Simulation summary

DFT (r2SCAN) run on Ti4FeS4 in I4/m finished: formation enthalpy = -1.38 eV per atom
PBEsol on HSE06 bands with spin–orbit coupling run on Ga2SeS in Cm finished: electron mobility (directional average, 300 K) = 188.9 cm²/Vs, one-third of the trace of the hole mobility tensor at 300 K = 102.6 cm²/Vs [expt.: Ga2SeS (alloy, P63/mmc): electron mobility = 80 cm²/(V s) (1.5e+12 carriers per cm³, 295 K, Hall mobility, Hall effect)]
HSE06+D3(BJ) run on HfZrS2Te2 in Cm finished: lowest q = 0 optical phonon frequency ν_opt (minus sign if imaginary) = 65.68 cm^-1
HSEsol run on zinc-blende SiGe, ε_biax = +1.5% in the (111) plane, all other strains zero finished: calculated direct gap Eg,dir = 2.083 eV
hybrid DFT (HSE06) run on Cs2Ag2HfSe3S in P1 finished: mean bond length at the S site for 3-fold coordination = 2.538 Å
DFT (r2SCAN) run on Ba2TiPdO6 in Fm-3m finished: B0 = 170 GPa
DFT (r2SCAN) run on GdSnAl3 in I4mm finished: D(E) averaged from about 0.2 eV below to about 0.2 eV above EF = 0.536 states/eV per atom, electron spin polarization in an energy window around EF = 27.36 %, C11 = 91.52 GPa, C12 = 60.80 GPa, C13 = 49.97 GPa, C33 = 87.99 GPa
AM05 run on ScZrMn4 in F-43m finished: formation enthalpy = -0.19 eV per atom
DFT (r2SCAN) run on Si5C in P3m1, at 4 gigapascals finished: cell volume per atom = 16.2 Å^3/atom
DFT (PBEsol) run on WTa2Pt in P4/mmm finished: C13 = 238.2 GPa, C33 = 335.5 GPa, C44 = 112.4 GPa, Hill-averaged Poisson ratio = 0.353, polycrystalline longitudinal sound velocity = 4.509 km s⁻¹, aggregate shear-wave velocity VS = 2.147 km s⁻¹
revTPSS run on K2Ag2ThS4 in C2/m, +1.6% uniaxial deformation along [100] finished: calculated direct gap Eg,dir = 1.582 eV
DFT (PBEsol) run on CoPd5 in P-62m, +1.5% biaxial strain in the (10-10) plane (remark: without LO-TO splitting) finished: top zone-centre optical mode = 218 cm^-1